Computed values

3C-AlN by rev-vdW-DF2 → volume 11 Å³/atom; vs measured: AlN (P63mc): volume = 10.43 Å³/atom (diffraction)
PtS (space group P42/mmc) by r2SCAN-L → formation energy -0.5 eV/atom; vs measured: formation enthalpy = -81.6 kJ/mol (cooperite)
scheelite-type BaMoO4 (space group I41/a) by r2SCAN0 → volume 17 Å³/atom; vs measured: volume = 16.67 Å³/atom (298 K, diffraction)
orthorhombic LiGaSe₂ by r2SCAN+D3 → calculated band gap 2.8 eV; vs measured: band gap = 3.34 eV (single crystal, 298 K)
tetragonal PbTiO3 (space group P4mm) by revTPSS → formation energy -2.4 eV/atom; vs measured: formation enthalpy = -1145.2 kJ/mol (tetragonal, 298 K)
pyrite-type ZnS₂, on the r2SCAN structure by QSGW → calculated least direct gap 3.60 eV
vulcanite CuTe (space group Pmmn) by r2SCAN+D3 → lattice constant a 3.215 Å, lattice constant b 3.974 Å, lattice constant c 7.006 Å; vs measured: a = 3.154, b = 4.093, c = 6.962 Å (vulcanite, orthorhombic Pmmn, on the paper's own axes)
RbPb₂Br₅ (space group I4/mcm, #140) by r2SCANh → calculated band gap 4.0 eV; vs measured: optical gap = 3.51 eV (tetragonal layered, powder, optical absorption spectroscopy)
Heusler Ni2TiGa (space group Fm-3m) by HSE06+D3 → net magnetic moment 0.2 μB/atom
BaNiF4 (space group Cmc21) by GGA-PBE (remark: in its own antiferromagnetic order) → net magnetic moment 0.0 μB/atom
KAg₂PS₄ (space group I4̄2m, #121) by HSE → volume 23 Å³/atom; vs measured: volume = 22.56 Å³/atom (diffraction)
calcite-type ZnCO₃ by rev-vdW-DF2 → volume 10 Å³/atom; vs measured: volume = 9.39 Å³/atom (diffraction)
BaV₆O₁₁ (space group P6₃/mmc, #194) by B3LYP → lattice constant a 5.874 Å, lattice constant c 13.452 Å
rocksalt YN (space group Fm3̄m, #225) by BLYP → volume 15 Å³/atom; vs measured: volume = 14.65 Å³/atom (diffraction)
cubic Y2O3 (space group Ia-3) by HSE → formation energy -3.7 eV/atom; vs measured: formation enthalpy = -1905 kJ/mol (cubic, 298 K)
YNi₂B₂C (space group I4/mmm, #139) by rVV10 → lattice constant a 3.559 Å, lattice constant c 10.473 Å; vs measured: a = 3.526 Å (diffraction)
CsCl-type YMg by rev-vdW-DF2 → isotropic shear modulus 21.1 GPa, isotropic Young's modulus 54.1 GPa, isotropic Poisson's ratio 0.282, elastic constant C11 52.2 GPa, elastic constant C12 35.9 GPa, elastic constant C13 35.9 GPa; vs measured: shear modulus = 26.8 GPa (Voigt average from measured stiffnesses), C11 = 53.3 GPa, C12 = 36.4 GPa
rhombohedral SbI₃ (space group R3̄, #148), on the r2SCAN+rVV10 structure by evGW0 → calculated band gap 3.1 eV; vs measured: band gap = 2.2 eV
EuGa₂Se₄ (space group Fddd, #70) by optB88-vdW → formation energy -1.0 eV/atom
CoS2 (space group Pa-3) by B3LYP, Reuss's bound, as under hydrostatic pressure → bulk modulus 44 GPa; vs measured: bulk modulus = 94 GPa (X-ray diffraction in a diamond anvil cell)
In₂Te₃ (space group Imm2, #44) by GGA-PBEsol → volume 35 Å³/atom; vs measured: In2Te3 (F-43m): volume = 35.18 Å³/atom (diffraction)
KB3O5 (space group P21/c) by DFT-LDA → formation energy -2.7 eV/atom; vs measured: K2B6O10 (phase not stated): formation enthalpy = -1107.4 kcal/mol (polycrystal, 298 K, solution calorimetry)
CeTe3 (space group Cmcm) by r2SCAN+D4 → spin moment of Ce 0.95 μB
Pd2TiIn (space group Fm-3m) by AM05 → lattice constant a 6.355 Å; vs measured: a = 6.365 Å